Calculated properties

In experiments on WS2 (R3m), the ionisation energy is 5.74 eV (film, 1 layer). LDA gives a freestanding sheet of rhombohedral tungsten disulfide (1 monolayer) a valence band maximum below the vacuum level of 5.80 eV.
In experiments on SnO (P4/nmm), the ionisation energy is 4.65 eV (film, p-type, measured in air, photoelectron spectroscopy in air). PBEsol+D3 gives a freestanding sheet of alpha-tin monoxide in P4/nmm, no. 129 (2-layer) a valence band maximum below the vacuum level of 4.44 eV.
In the lab, BaO (Fm-3m) shows an ionisation energy of 5 eV (photoemission threshold). HSE06@PBE predicts that the (001) NaCl-type barium oxide surface (14.0 Å thick layer) has a valence band maximum below the vacuum level of 4.26 eV.
PBE0@PBE gives the (11-20) calcium cyanamide surface in R-3m, no. 166 (7.4 Å thick layer) a valence band maximum below the vacuum level of 5.73 eV.
r2SCAN+D3(BJ) gives the (11-20) In2AlP2As surface in P3m1, no. 156 (4.2 Å thick layer) a valence band maximum below the vacuum level of 5.75 eV.
r²SCAN gives the (11-20) surface of Ga2AlAs2Sb in P3m1 (8.2 Å film) a valence band maximum below the vacuum level of 5.14 eV.
HSE06@PBE gives a slab cut parallel to the (11-20) plane of indium nitride (~7 Å thick, outermost In replaced by Ga) a valence band maximum below the vacuum level of 6.53 eV.
LDA gives the (001) silver pertechnetate surface in I41/a, no. 88 (5.5 Å thick layer) a valence band maximum below the vacuum level of 7.03 eV.
PBEsol gives the (11-20) GeSnSSe surface in R3m, no. 160 (4.0 Å thick layer) a valence band maximum below the vacuum level of 4.86 eV.
PBEsol gives the (11-20) GeSi5 surface in P3m1, no. 156 (hydrogen-terminated film, 7.8 Å thick) a valence band maximum below the vacuum level of 4.67 eV.
PBE predicts that the (11-20) Tl3Cl2I surface in P-6m2, no. 187 (4.6 Å thick layer) has a valence band maximum below the vacuum level of 5.40 eV.
PBE predicts that the (11-20) Ga2AlAs3 surface in P3m1, no. 156 (6.1 Å thick layer) has a valence band maximum below the vacuum level of 5.14 eV.
PBE predicts that the (100) surface of Pb2SnSe2Te in Imm2 (8.7 Å film) has a valence band maximum below the vacuum level of 4.33 eV.
In the lab, the (110) surface of ZnTe (F-43m) shows an ionisation energy of 5.75 eV ((110) face). rSCAN gives the (110) zincblende zinc telluride surface (13.1 Å thick layer) a valence band maximum below the vacuum level of 5.52 eV.
PBEsol+D3(BJ) predicts that a slab cut parallel to the (110) plane of barium chloride (~10 Å thick, outermost Ba replaced by Sr) has a valence band maximum below the vacuum level of 6.40 eV.
PBEsol gives the (11-20) CdZnTe2 surface in P3m1, no. 156 (11.0 Å thick layer) a valence band maximum below the vacuum level of 5.28 eV.
r²SCAN predicts that the (101) Mg4SiGe surface in P4/mmm, no. 123 (7.2 Å thick layer) has a valence band maximum below the vacuum level of 3.45 eV.
r²SCAN predicts that the (111) α-lithium oxide surface (7.9 Å thick layer) has a valence band maximum below the vacuum level of 4.13 eV.
r2SCAN+rVV10 gives the (100) Al5P2As3 surface in I-4m2, no. 119 (5.9 Å thick layer) a valence band maximum below the vacuum level of 5.66 eV.
HSE06@PBE gives a freestanding sheet of GST124 (remark: doubtful: the step to a band edge, which was taken from another method's bands, may not hold here) a valence band maximum below the vacuum level of 4.72 eV.
PBEsol gives the (11-20) NbSi3C4 surface in P3m1, no. 156 (6.3 Å thick layer) a valence band maximum below the vacuum level of 4.52 eV.
PBEsol gives the (11-20) Ga2AlN3 surface in P3m1, no. 156 (7.9 Å thick layer) a valence band maximum below the vacuum level of 5.67 eV.
WC gives a freestanding sheet of GeSb2Se4 in R3m, no. 160 (1 monolayer) (remark: doubtful) a valence band maximum below the vacuum level of 4.89 eV.
revPBE gives the (010) surface of Ta2O5 in Pmmn (19.5 Å film) a valence band maximum below the vacuum level of 5.45 eV.